* BiAg3Au4 (No. 51), Cd substituting for Au (Cd_Au) (site 1 of 2), 1 of 16 replaced: mBEEF (remark: doubtful: it includes the strain energy of another functional's geometry) substitution energy -0.21 eV
* CrCuSr2O3S (No. 129): PBEsol volume 14.2 Å³/atom
* PdPtS4 (No. 12): rev-vdW-DF2 hole mass (harmonic mean over directions) 1.690 m_e
* CuZr8 (100) (No. 139), film thickness 18.9 Å: PBEsol surface energy 1.89 J/m2
* Pb6S2Se3Te (No. 164): DD-RSH-CAM calculated widest gap near the Fermi level 0.616 eV, calculated gap between filled and empty levels 0.616 eV
* dihafnium silicide, (100) slab, thickness ~10 Å, Nb replacing the outermost Hf atoms: PBEsol work function 3.69 eV
* Mn2HoSi2 (No. 139): TM density of states within about 0.4 eV of the Fermi level 0.919 states/eV per atom, spin polarisation near the Fermi level -47.34 %, largest spin moment on one atom 3.783 μB
* tetragonal V2ZnO4: PBEsol (remark: not the ground state) density of states within about 0.4 eV of the Fermi level 0.655 states/eV per atom, spin polarisation near the Fermi level 70.76 %, largest spin moment on one atom 1.499 μB; vs observed: ordered moment 0.65 μB (for V, 1.8 K, neutron powder diffraction)
* VCo3Ga2 (P4/mmm), (110) surface, 5.7 Å film: PBEsol work function 4.67 eV
* CuTi6Te2 (No. 189): PBEsol density of states within about 0.4 eV of the Fermi level 0.883 states/eV per atom
* TiPt3TeSe7 (No. 8): rev-vdW-DF2 density of states within about 0.4 eV of the Fermi level 0.262 states/eV per atom
* Rh3RuHf4 (No. 139): r²SCAN volume 17.1 Å³/atom
* AgKCl3 (No. 15), neutral Cl vacancy (V_Cl) (2-fold site), supercell size: 30 atoms, reference: pure elements: PBEsol (remark: doubtful) formation energy 1.17 eV
* ordered MoSSe0.5Te0.5 (No. 156), neutral antisite Se on the Mo sublattice (Se_Mo) (next to 3 S and 3 Te), cell size N_atoms = 24: rev-vdW-DF2 calculated gap between filled and empty levels 0.000 eV
* AlMn8Ti3 (No. 156), vanadium substituting for Ti (next to 3 Al, 12 Mn and 1 Ti), 1 of 9 replaced: HSE06 (remark: doubtful: the cells may differ in a second way, such as a distortion that only some of them made, so their differences needn't come from the stated change) density of states within about 0.4 eV of the Fermi level 0.606 states/eV per atom
* ScSH (11-20) (No. 187), film thickness 3.5 Å: PBEsol ionization energy 5.95 eV
* 2H-tin disulfide (No. 164), Cr substituting for Sn (Cr_Sn), 1 of 9 replaced: PBEsol+SOC (remark: doubtful: the moment doesn't fit the electron count, so bands are partly filled on this k-mesh) net spin moment of the cell 2.114 μB, largest spin moment on one atom 2.589 μB, largest orbital moment on one atom, in size 0.019 μB
* Sn5Ga3Ba2 (No. 115): r2SCAN+SOC density of states within about 0.4 eV of the Fermi level 0.388 states/eV per atom
* PdLa2Ge2 (No. 12), neutral antisite Pd on the La sublattice (Pd_La) (8-fold site), supercell size: 30 atoms, reference: pure elements: PET-MAD-S 1.6 (machine-learned potential) formation energy 1.88 eV
* GaY3Se2 (010) (No. 71), film thickness 14.4 Å: HSEsol (remark: doubtful: it includes the strain energy of another functional's geometry) surface energy 0.78 J/m2
* ordered Ga0.6Al0.4P0.8Sb0.2 (No. 44), neutral antisite P on the Ga sublattice (P_Ga) (site 1 of 3), cell size N_atoms = 50: LDA calculated gap between filled and empty levels 0.191 eV, calculated widest gap near the Fermi level 0.202 eV
* Sb4Te3 (No. 166), Na substituting for Sb (Na_Sb) (6-fold site), 1 of 16 replaced: r²SCAN lattice constant a 4.311 Å, lattice constant c 42.33 Å, mean distance from the doped site to its 6 nearest neighbours 3.131 Å, change in volume per atom -2.722 %
* ZnPdRhFe (110) (No. 216), film thickness 8.4 Å: LDA work function 5.08 eV
* CaSbF6 (R-3): LDA (remark: doubtful: the cells may differ in a second way, such as a distortion that only some of them made, so their differences needn't come from the stated change) density of states within about 0.2 eV of the Fermi level 0.562 states/eV per atom
* gallium selenide, two-dimensional (2D) nanosheet: HSEsol electron affinity 3.40 eV
* AuCuSn2 (P-3m1), (10-10) surface, 3.7 Å film: LDA calculated band gap 0.00 eV
* IrSc6O12 (No. 148): MACE-MPA-0+D3(BJ) (machine-learned potential) shear modulus (Hill average) 65.51 GPa, Young's modulus (Hill average) 173.1 GPa, elastic constant C11 235.3 GPa, elastic constant C12 126.3 GPa, elastic constant C13 111.9 GPa, elastic constant C33 282.2 GPa
* aluminium chloride (No. 148), two-dimensional (2D) nanosheet, thickness 1 layer: r2SCAN+rVV10 ionization energy 8.28 eV
* manganese (No. 217), Ga substitutional (Ga_Mn) (site 4 of 4), 1 of 29 replaced: r²SCAN (remark: doubtful) spin polarisation near the Fermi level -8.77 %, largest spin moment on one atom 3.936 μB
* AlAuClBr3 (No. 1), two-dimensional (2D) nanosheet, number of layers: 2: rVV10 calculated smallest direct gap 2.558 eV
* ordered In0.875Ga0.125Te0.375Se0.625 (No. 156), neutral Se vacancy (V_Se) (site 2 of 5), supercell size: 48 atoms, reference: pure elements: HSE06+D3(BJ) (remark: doubtful: it includes the strain energy of another functional's geometry) formation energy 3.11 eV
* Ga4Rh5Ti (No. 123): HSE12s calculated band gap 0.00 eV